Calculated properties

Q: What does DFT (LDA) give for PbGe7 [P-4m2]?
A: The mean atomic volume is 23.6 A^3/atom.

Task: estimate the DFT (PBEsol) result for Na2CuGaF6 [C2/m].
Answer: mean atomic volume 14.2 A^3/atom

Q: What does DFT (r2SCAN) give for Cu3TaS3Te [R3m]?
A: The mean atomic volume is 22.0 A^3/atom.

Q: What does DFT (PBEsol) give for Bi2S3 [P21/m]?
A: The mean atomic volume is 28.2 A^3/atom.
Measurements on Bi2S3 (Pnma) find a volume of 25.11 Å³/atom (diffraction).